First-principles data

wurtzite zinc sulphide by r²SCAN+D3(BJ) → calculated energy band gap 2.79 eV; vs measured: band gap = 3.91 eV (2H, 2 K, gap at Gamma)
Bi1 Li1 O6 Ti2 (P4/mmm, No. 123) by HSE → calculated energy band gap 3.49 eV
Ge1 N8 Si5 (Pm, No. 6), -3% biaxial (010) strain at constant perpendicular cell length by rev-vdW-DF2 → calculated energy band gap 3.88 eV
Cu1 O2 Rb3 (R-3c, No. 167), sheared by +0.75% between the [0001] and [11-20] axes by GGA-PBE → calculated energy band gap 1.46 eV
Mg1 S3 Sn1 (P1, No. 1) by GW (G₀W₀@PBE) → calculated energy band gap 1.70 eV
In1 N3 Sc1 Y1 (P3m1, No. 156) by GGA-PBE → calculated energy band gap 1.19 eV
Cd2 Co3 N2 Ni3 (Pmmm, No. 47), uniaxial ε_[100] = +4.5%, ε<sub>⊥</sub> = 0 by r²SCAN → calculated energy band gap 0.00 eV
Br1 Cl1 K2 (R-3m, No. 166), under uniaxial strain of +3% in the [11-20] direction by HSE06@PBE → calculated energy band gap 5.57 eV
CaH2GeO4 (I-42d) by HSE06@PBE → calculated energy band gap 6.20 eV
Mg2 O6 Si1 Ti1 (Cm, No. 8), fixed Mg<sub>2</sub>SiGeO<sub>6</sub> cell by HSE03 → calculated energy band gap 4.95 eV
Mg2SnGeO6 (R3) by r²SCAN0 → calculated energy band gap 5.45 eV
As1 In3 Sb2 (Imm2, No. 44), under uniaxial strain of +0.75% in the [100] direction by GGA-PBE → calculated energy band gap 0.00 eV
rock-salt HfN (Fm-3m) by rVV10 → calculated energy band gap 0.00 eV; vs measured: band gap = 0 eV (a metal, no gap)
rock-salt zirconium mononitride (Fm-3m, No. 225), +3% biaxial (001) strain at constant perpendicular cell length by LDA → calculated energy band gap 0.00 eV; vs measured: unstrained ZrN (Fm-3m): band gap = 0 eV (a metal, no gap)
NbW2S5Se, sheet, -1.5% uniaxial strain along a shortest lattice vector by rev-vdW-DF2 → calculated energy band gap 0.00 eV
lithium tantalate (LiTaO<sub>3</sub>) (P4/mbm, No. 127) by r²SCAN → calculated energy band gap 2.94 eV; vs measured: LiTaO3 (R3c): optical gap = 4.64 eV (single crystal, optical absorption)
Cl4 Hg1 Mg1 (P-4m2, No. 115) by PBE+D3 → calculated energy band gap 2.47 eV
Ge2 Sb1 Sc1 Te5 (P3m1, No. 156), under biaxial strain of +3% in the (0001) plane by WC → calculated energy band gap 0.29 eV
Cd2Zn2S3Se (P3m1), -1.5% biaxial strain in the (0001) plane by PBE0@PBE → calculated energy band gap 2.90 eV
As1 Cr1 Se4, two-dimensional crystal by HSEsol → calculated energy band gap 0.00 eV
Ca1 Cl1 F1 (P4/nmm, No. 129), +1.5% biaxial (001) strain at constant perpendicular cell length by LDA → calculated energy band gap 5.39 eV
wurtzite cadmium sulphide (P6<sub>3</sub>mc, No. 186) by GW (G₀W₀@PBE) → calculated energy band gap 2.20 eV; vs measured: band gap = 2.5 eV (wurtzite, bulk)
Ag1 O1 S1 Y1 (Pmm2, No. 25) by GW (G₀W₀@PBE) → calculated energy band gap 1.35 eV
Al2 Ga1 N4 Sc1 (P3m1, No. 156) by AM05 → calculated energy band gap 2.88 eV